DFT results

Experimentally, Bi2O3 (P-421c) has a volume of 16.91 Å³/atom (diffraction). When Bi2O3 (bismuth trioxide) (R-3m, rhombohedral) is calculated with r2SCAN, the mean atomic volume is 17.3 Å3/atom. When YScHfSe5 (P21/c, monoclinic) is calculated with r²SCAN+rVV10, the mean atomic volume is 22.1 Å3/atom. When BaIrP (P213) is calculated with r2SCAN, the mean atomic volume is 22.9 Å3/atom. We ran r2SCAN on KZnGaP2 (I-4m2, tetragonal) and found that its mean atomic volume is 22.0 Å3/atom. We ran r²SCAN+rVV10 on IrWSe5 (P1, triclinic) and found that its mean atomic volume is 22.1 Å3/atom. When CaMgGe2 (Cmcm, orthorhombic) is calculated with r2SCAN, the mean atomic volume is 22.5 Å3/atom. We ran r²SCAN+U on VTcO4 (I41md, tetragonal) and found that its mean atomic volume is 10.5 Å3/atom. Experimentally, NaSn2As2 (R-3m) has a volume of 25.55 Å³/atom (diffraction). We ran rev-vdW-DF2 on NaSn2As2 (R-3m) and found that its mean atomic volume is 26.2 Å3/atom. When SrIr5Ge3 (Cmcm) is calculated with r2SCAN, the mean atomic volume is 17.6 Å3/atom. We ran r2SCAN on SrCuMn2O5 (Pnma, orthorhombic) and found that its mean atomic volume is 11.6 Å3/atom. As measured, BeSiN2 (Pna21) has a volume of 8.36 Å³/atom (diffraction). We ran HSE06 on BeSiN2 (beryllium silicon nitride) (R32, rhombohedral) and found that its mean atomic volume is 10.1 Å3/atom. When Mn3Co4Al (Im-3m, cubic) is calculated with r2SCAN, the mean atomic volume is 11.4 Å3/atom. When hexagonal BaTcO3 is calculated with r2SCAN, the mean atomic volume is 13.6 Å3/atom. We ran r²SCAN+rVV10 on Cu3InAlBi3 (P-1, triclinic) and found that its mean atomic volume is 23.3 Å3/atom. When SrMn2Co2Al2Ge2 (I4mm, tetragonal) is calculated with r2SCAN, the mean atomic volume is 16.1 Å3/atom. We ran r²SCAN+rVV10 on SrSn8 (P-3m1, trigonal) (spin-restricted) and found that its mean atomic volume is 34.2 Å3/atom. When NaTiHg (Cmcm, orthorhombic) is calculated with r2SCAN, the mean atomic volume is 21.8 Å3/atom. When Ga4Si (P2/c, monoclinic) is calculated with r2SCAN, the mean atomic volume is 19.6 Å3/atom. When Zn4AsTeSeI (I-4) is calculated with SCAN, the mean atomic volume is 26.0 Å3/atom. When NiMnTi2N4 (Pc, monoclinic) is calculated with r2SCAN, the mean atomic volume is 9.6 Å3/atom. We ran r2SCAN on YScF6 (P21/m) and found that its mean atomic volume is 11.5 Å3/atom. We ran r2SCAN on Ca3RuCu2 (Pnma) and found that its mean atomic volume is 23.8 Å3/atom. We ran r²SCAN+rVV10 on VMnSb (P4/nmm, tetragonal) and found that its mean atomic volume is 17.5 Å3/atom. When Be4Ni3Al5O16 (P1, triclinic) is calculated with HSE06, the mean atomic volume is 8.2 Å3/atom.